First-principles data

Co6NbTa (#123), at 16 GPa; PBE; lattice constant a: 3.568 Å; lattice constant c: 7.135 Å; density: 11.47 g/cm³; mean distance to the nearest neighbour: 2.520 Å; shortest distance from Ta to its first shell of neighbours: 2.523 Å; longest distance from Ta to its first shell of neighbours: 2.527 Å
Al2Pt8Te (#123); PBEsol; density of states within about 0.4 eV of the Fermi level: 0.432 states/eV per atom
Mg3P2 (Pn-3m), -1.5% biaxial strain in the (111) plane; SevenNet-0 (machine-learned potential) (remark: without LO-TO splitting); highest zone-center phonon: 329 cm⁻¹
LaO9Ta3 (#12), -0.8% uniaxial strain along [001]; PBEsol; energy relative to the unstrained cell: 0.544 meV/atom; uniaxial stress, positive in tension: -1.407 GPa
O6Sn2TiZr (#25); r2SCAN; lattice constant a: 3.958 Å; lattice constant b: 7.847 Å; lattice constant c: 4.441 Å; density: 5.688 g/cm³; mean distance to the nearest neighbour: 1.997 Å; shortest distance from Sn to another atom: 2.338 Å
AlAsO4 (#82), +1.6% biaxial strain in the (001) plane, other dimensions held; PBEsol (remark: doubtful); hole mass (harmonic mean over directions): 8.001 m_e
C3Ge4Pb (#156); PET-OMAD-S (machine-learned potential) (remark: without LO-TO splitting); highest zone-center phonon: 814 cm⁻¹
wurtzite CdTe (P63mc); r2SCAN (remark: without LO-TO splitting); highest zone-center phonon: 143 cm⁻¹; vs measured: CdTe (F-43m): highest zone-centre phonon 141 cm⁻¹ (Raman scattering)